Calculated properties

| compound | symmetry | case | experiment | functional | remark | result |
|---|---|---|---|---|---|---|
| SrPtCuAl₅ intermetallic | #44 | - | - | r²SCAN+D3(BJ)-ATM+SOC | - | mean density of states in a window of roughly ±0.2 eV centred on EF 0.257 states/eV per atom |
| CaLaZn intermetallic | #107 | (110) slab, thickness t = 5.1 Å | - | SG4 | doubtful: it includes the strain energy of another functional's geometry | surface energy σ 0.78 J/m^2 |
| CdZnO2 | Cmc21 | (010) surface, 12.6 Å film | - | HSE06 | - | CBM depth below vacuum 4.77 eV |
| La₃IrNi₂Zn₃ intermetallic | #189 | (10-10) slab, thickness t = 12.3 Å | - | vdW-DF-cx | - | work function Φ 2.02 eV |
| VMo₃ intermetallic | #225 | (110) slab, thickness t = 6.5 Å | - | HISS | - | work function Φ 4.78 eV |
| CuAl₅ intermetallic | - | thin film exposing the (110) face, ≈9-Å-thick layer, film plane {111} in the underlying cubic frame | - | LDA | - | work function Φ 4.05 eV |
| HfTaS₂Se₂ | #156 | V_{Se}[0] (next to 3 Hf), 24-atom supercell | - | r²SCAN+D3(BJ) | - | mean density of states in a window of roughly ±0.4 eV centred on EF 0.480 states/eV per atom |
| magnesium zinc oxide Mg₃Zn₄O₇ | #5 | F_{O} (site 3 of 4), site fraction 1/14 | - | r²SCAN | - | lattice constant a 10.22 Å; unit-cell parameter b 4.597 Å; lattice parameter c 7.281 Å; average of the 4 shortest interatomic distances from the doping site 2.164 Å; ΔV_atom/V_atom 2.373 % |
| YScCTe | #186 | - | - | LAK | - | mean density of states in a window of roughly ±0.4 eV centred on EF 0.150 states/eV per atom |
| lithium cadmium iodide LiCdI₃ | #12 | two-dimensional (2D) nanosheet, 1 ML | - | PET-MAD-S 1.6+D3(BJ) (machine-learned potential) | - | formation enthalpy -1.13 eV atom⁻¹ |
| gallium aluminum phosphide Ga₂AlP₃ | #9 | (010) slab, thickness t = 5.8 Å | - | GW (G0W0 from PBEsol) | - | computed direct band gap 1.782 eV |
| tetradymite-type Bi2Se2Te | - | Al-for-Bi substitution, 1 out of 14 | undoped Bi2Se2Te (alloy, R-3m): band gap 0.25 eV (ARPES at 10-80 K) | HSE06 | - | computed largest gap near EF 1.468 eV; computed HOMO-LUMO gap 1.468 eV |